Relaxed structures from a DFT study of Ru on Li's site in LiNbO3 (R3c)

They can include metastable forms and reference structures, such as a clean host or a free molecule. Learned potentials proposed many of the starting structures, and made any amorphous part.

A periodic cell (Li15Nb16O48Ru, charge +7), relaxed in DD-RSH-CAM with forces of up to 0.18 eV/Å left:
80
Lattice="-5.1376 -8.8986 0 -10.2753 0 0 -5.1376 -2.9662 -9.2559" pbc="T T T"
Li -10.343 -3.09 -9.253
Li -12.664 -7.458 -9.25
Ru -5.066 -2.963 -8.94
Nb -15.42 -6.317 -8.687
Nb -17.755 -10.272 -8.619
Nb -13.018 -10.313 -8.555
Nb -10.268 -5.915 -8.532
O -9.396 -10.715 -7.73
O -12.184 -8.945 -7.685
O -9.188 -7.166 -7.667
O -11.884 -6.233 -7.659
O -6.656 -6.059 -7.696
O -14.836 -4.403 -7.742
O -9.717 -4.377 -7.657
O -6.571 -2.82 -7.693
O -11.886 -2.747 -7.664
O -14.508 -10.595 -7.6
O -17.327 -8.823 -7.635
O -14.38 -7.357 -7.647
Li -10.309 -8.729 -7.037
Li -7.75 -4.514 -7.049
Li -12.576 -4.479 -6.91
Li -15.413 -8.914 -6.758
Nb -7.723 -7.45 -6.21
Nb -12.881 -7.383 -6.214
Nb -10.236 -2.943 -6.195
Nb -5.192 -2.885 -5.968
O -8.749 -8.691 -5.351
O -13.447 -5.875 -5.359
O -16.004 -10.342 -5.33
O -13.862 -8.681 -5.326
O -16.375 -7.663 -5.339
O -11.215 -7.649 -5.314
O -8.298 -5.871 -5.317
O -11.312 -4.26 -5.334
O -8.659 -3.21 -5.307
O -13.797 -3.112 -5.291
O -11.021 -10.313 -5.202
O -6.104 -4.275 -5.247
Li -13.001 -10.371 -4.75
Li -17.931 -10.291 -4.821
Li -15.37 -6.002 -4.829
Li -10.275 -5.916 -4.837
Nb -15.413 -8.875 -3.897
Nb -10.441 -8.802 -3.94
Nb -7.712 -4.588 -3.944
Nb -12.706 -4.383 -3.944
O -6.768 -9.134 -3.023
O -9.645 -7.369 -3.012
O -14.814 -7.341 -3.026
O -11.826 -5.735 -3.026
O -9.327 -4.706 -2.99
O -4.157 -4.59 -3.027
O -7.103 -2.961 -2.979
O -12.175 -2.915 -2.967
O -9.262 -1.278 -3.021
O -4.211 -1.27 -3.013
O -11.937 -9.057 -2.917
O -6.716 -5.766 -2.946
Li -7.713 -7.449 -2.554
Li -10.22 -2.983 -2.632
Li -12.883 -7.356 -2.51
Li -5.166 -2.943 -2.298
Nb -4.95 -5.731 -1.799
Nb -7.672 -1.683 -1.752
Nb -2.809 -1.421 -1.806
Nb -10.224 -5.994 -1.738
O -8.206 -8.84 -0.71
O -11.284 -7.264 -0.728
O -13.801 -6.207 -0.706
O -8.643 -6.2 -0.698
O -10.962 -4.478 -0.745
O -5.705 -4.444 -0.717
O -8.819 -2.727 -0.688
O -3.582 -2.708 -0.732
O -6.16 -1.726 -0.702
O -13.773 -8.902 -0.606
O -5.922 -7.421 -0.596
O -11.117 -1.46 -0.592
Li -2.689 -4.344 -0.031
